First-principles data

When Ba1 Br1 Cl1 [P4/nmm, tetragonal] is calculated with BLYP, the cell volume per atom is 38.8 Å3/atom.
When NbS [P-6m2] is calculated with r2SCAN-L, the cell volume per atom is 15.7 Å3/atom. As measured, it has a volume of 15.55 Å³/atom (diffraction).